Simulation summary

formula  symmetry  system  functional  remark  result  expt.
Ru5Mn3  I4/mmm  -  PBEsol+DMFT  not the ground state  largest long-lived d-shell local moment in the paramagnetic state 1.720 μ_B; maximum instantaneous local moment of a d shell 2.630 μ_B; quasiparticle mass enhancement factor m*/m$_{b}$ 2.316  -
Fe5Pt4Pd  Pmmm  -  EAM (force field)  -  mean atomic volume 12.9 Å³/atom  -
AgScSr$_{2}$O$_{6}$  Fm$\bar{3}$m  -  DFT-r2SCAN  doubtful  CBM effective mass 0.44 m0  -
MoY$_{2}$Ca$_{3}$O$_{9}$  P$\bar{3}$m1  -  revTPSS  -  hole effective mass (harmonic mean over directions) 1.460 m0  -
SeBr$_{3}$  Cm  -  HSE06+D3  -  calculated density 3.875 g cm⁻³; average nearest-neighbour interatomic distance 2.457 Å; a-axis lattice constant 6.872 Å; cell parameter along the b axis 11.70 Å; lattice parameter c 7.314 Å; angle between the a and c axes of the conventional cell 111.7 °  -
NbHf$_{3}$O$_{8}$  P$\bar{4}$m2  biaxially strained by -2.25% in the (001) plane  PET-OMat-S (machine-learned potential)  -  strain energy E$_{s}$ 19.85 meV atom⁻¹; mean in-plane stress (negative in compression) -13.03 GPa  -
K4Mg4As2BiSb  I4mm  -  r²SCANh  -  calculated energy gap 1.75 eV  -
MnNi$_{2}$Sb  P4$_{2}$/mmc  -  DFT-PBEsol  -  mean atomic volume 13.8 Å³/atom  MnNi2Sb (Fm-3m): volume = 13.50 Å³/atom (diffraction)
ordered Sc$_{0.25}$Al$_{0.75}$N  R3m  biaxially strained by -2.25% in the (11$\bar{2}$0) plane  DD-r²SCANH  -  calculated energy gap 4.82 eV  -
PbCoMgLi  F$\bar{4}$3m  -  DFT-PBEsol  -  B$_{0}$ 76 GPa  -
Sc$_{2}$O$_{3}$  R$\bar{3}$c  -  SevenNet-0 (machine-learned potential)  -  mean atomic volume 11.9 Å³/atom  Sc2O3 (Ia-3): volume = 11.89 Å³/atom (296 K, diffraction)
γ-MgH$_{2}$  Pbcn  +1.6% uniaxial strain parallel to [010]  DFT-HSE06  -  mean atomic volume 9.9 Å³/atom  unstrained MgH2 (P42/mnm): volume = 10.27 Å³/atom (diffraction)
Ga$_{6}$NP$_{4}$As  P3m1  -  PET-MAD-S 1.6 (machine-learned potential)  -  c$_{44}$ 44.72 GPa; Poisson's ratio from the Hill-averaged bulk and shear moduli 0.257; theoretical Vickers hardness (H$_{v}$, empirical model) 7.516 GPa; v$_{L}$ (polycrystal) 5.764 km s⁻¹; polycrystalline shear wave velocity 3.297 km s⁻¹; θ$_{D}$ from elastic constants 408.2 K  -
ordered FeIn$_{0.2}$Al$_{0.8}$  P4/mmm  -  DFT-PBEsol  -  magnetization M 0.55 μB per atom  -
InZr$_{4}$Sc  Cmmm  -  PET-MAD-S 1.6 (machine-learned potential)  without LO-TO splitting  maximum zone-center phonon frequency (no LO-TO splitting) 193 cm-1  -
Rh2CuAl3  P4/mmm  -  SCAN  -  DOS within ~0.2 eV of E$_{F}$ 0.225 states/eV per atom  -